Simulation summary

| crystal | space group | system | method | remark | result | experimental value |
|---|---|---|---|---|---|---|
| K3Ag3SbAs | R3m | - | HSE06 | - | unit-cell edge length a 6.164 Å; c lattice constant 22.15 Å; crystal density 4.357 g cm⁻³; average nearest-neighbor distance 2.966 Å; min. K–1NN distance 3.365 Å; longest K bond length in the first coordination shell 4.210 Å | - |
| Mn-Fe-Co compound MnFe2Co | I4/mmm | - | MEAM (force field) | - | C44 94.31 GPa; Poisson's ratio ν_H in the Hill approximation 0.352; polycrystalline longitudinal sound velocity 5.730 km/s; transverse sound velocity v_t of the polycrystalline aggregate 2.737 km/s; Debye temperature derived from elastic moduli 403.9 K | - |
| Ti4IrNi3 | R-3m | +0.8% biaxial strain in the (0001) plane | r2SCAN | - | electronic DOS in a window of about ±0.2 eV centered on the Fermi energy 1.179 states/eV per atom; E_strain 1.313 meV atom⁻¹; direction-averaged in-plane stress σ_ip (positive for tension) 1.944 GPa | - |
| monoclinic Ba2BiTaO6 | - | - | HLE16 | doubtful | conduction-band effective mass 0.62 m_e | - |
| Zr-Ir-Cu compound Zr3Ir2Cu | Cmmm | -4.5% uniaxial deformation along [001] | PET-OMAD-S (machine-learned potential) | - | E_strain 4.397 meV atom⁻¹; longitudinal stress in uniaxial tension (+) or compression (−) -0.983 GPa | - |
| calcium manganese chloride Ca2MnCl6 | R-3 | - | BEEF-vdW | - | volume 28.2 Å^3/atom | - |
| Sc4IrCu3 | P4/mmm | - | AM05 | - | formation energy from the elements -0.42 eV atom⁻¹ | - |
| Y-Fe-Sn compound Y3Fe3Sn | Cmcm | - | MACE-MPA-0 (machine-learned potential) | - | lowest q = 0 optical phonon frequency ν_opt (minus sign if imaginary) 57.19 1/cm | - |
| Rb2Pt3S4 | Fmmm | -1% biaxial strain in the (001) plane | MACE-MPA-0 (machine-learned potential) | doubtful: it relaxed to a cell whose proportions differ from the given one's by over 8% | volume 26.4 Å^3/atom | unstrained Rb2Pt3S4 (Fmmm): volume = 25.59 Å³/atom (diffraction) |
| V-Au-Ag compound VAu5Ag2 | I4/mmm | - | r2SCAN+rVV10 | - | net magnetization 0.34 Bohr magnetons per atom | - |
| rubidium cadmium titanium oxide Rb2CdTiO4 | I-4 | in the K2CdTiO4 lattice | r2SCAN+D3(BJ) | - | computed band gap E_g 3.86 eV | - |
| barium lead molybdenum oxide Ba2PbMoO6 | C2/m | - | SevenNet-0 (machine-learned potential) | - | volume 16.6 Å^3/atom | - |
| K-Sn-Bi compound KSnBi | P63mc | - | PBEsol | - | C44 12.48 GPa; Poisson's ratio ν_H in the Hill approximation 0.260; polycrystalline longitudinal sound velocity 2.635 km/s; transverse sound velocity v_t of the polycrystalline aggregate 1.501 km/s; Debye temperature derived from elastic moduli 148.0 K | - |
| FePtPd2 | P3m1 | - | r2SCAN | - | net magnetization 0.98 Bohr magnetons per atom | - |
| Ti-Zn-Cd compound Ti5ZnCd2 | I4/mmm | - | r2SCAN | - | electronic DOS in a window of about ±0.2 eV centered on the Fermi energy 1.013 states/eV per atom | - |
| V2Mn3Al | Cmmm | - | PBEsol | doubtful | electronic DOS in a window of about ±0.2 eV centered on the Fermi energy 0.610 states/eV per atom; spin polarization near the Fermi level -73.13 %; largest single-site spin moment (m_max) 1.013 μB | - |
| Hf8NiGe3 | P422 | - | r2SCAN | - | volume 18.8 Å^3/atom | - |
| MgHg3S2Se2 | Fmm2 | - | HSE06 | - | volume 26.9 Å^3/atom | - |
| TiNbW2Ru4Co8 | I4mm | - | r2SCAN | - | electronic DOS in a window of about ±0.4 eV centered on the Fermi energy 0.862 states/eV per atom | - |
| silver yttrium sulfide AgYS2 | R3m | - | r2SCAN | - | onset of the high-absorption region (α ≥ 10/μm) 2.913 eV; 589 nm reflectivity 22.61 %; real part of the complex refractive index at 589 nm 2.813; 589 nm extinction coefficient 0.000; real part of the complex refractive index at 193 nm 2.451; 193 nm extinction coefficient 1.895 | - |
| Ru-Pt-Ni compound Ru6PtNi2 | P-3m1 | under 1.5 GPa pressure | r2SCAN+SOC | - | electronic DOS in a window of about ±0.2 eV centered on the Fermi energy 1.227 states/eV per atom | - |
| GeSn8C3 | P3m1 | - | PET-OMAD-S (machine-learned potential) | without LO-TO splitting | highest-frequency Γ mode without LO–TO splitting 616 1/cm | - |
| YSc3Ru6Ni2 | R3m | - | SOGGA11 | - | electronic DOS in a window of about ±0.4 eV centered on the Fermi energy 0.896 states/eV per atom | - |
| chalcopyrite CdGeAs2 | I-42d | at 0.5 GPa | r2SCAN | - | volume 25.1 Å^3/atom | - |
| Ca2CN2H2 | P-3m1 | - | GLLB-SC | - | conduction-band effective mass 0.89 m_e | - |
| Hf3B2N | P-3m1 | in the Hf3C2N lattice | HSE06 | - | computed band gap E_g 0.00 eV | - |
| calcium molybdenum oxide Ca2MoO4 | I4/mmm | - | PET-MAD-S 1.6 (machine-learned potential) | without LO-TO splitting | highest-frequency Γ mode without LO–TO splitting 763 1/cm | - |
| tellurium disulfide (TeS2) | P63/mmc | - | r2SCAN50 | - | computed E_g^dir 3.154 eV | - |
| Y6As2SbBi3 | C2/m | - | WC | - | electronic DOS in a window of about ±0.4 eV centered on the Fermi energy 0.178 states/eV per atom | - |
| Mg-Co-Sn compound MgCoSn | P4/nmm | - | HSE06 | doubtful | volume 19.4 Å^3/atom | - |
| Fe3Co3Ni2 | Fmmm | - | HSE06 | - | computed band gap E_g 0.00 eV | - |
| Pb3SiO | Pm-3m | - | PBEsol | - | bulk modulus B_0 64 GPa | - |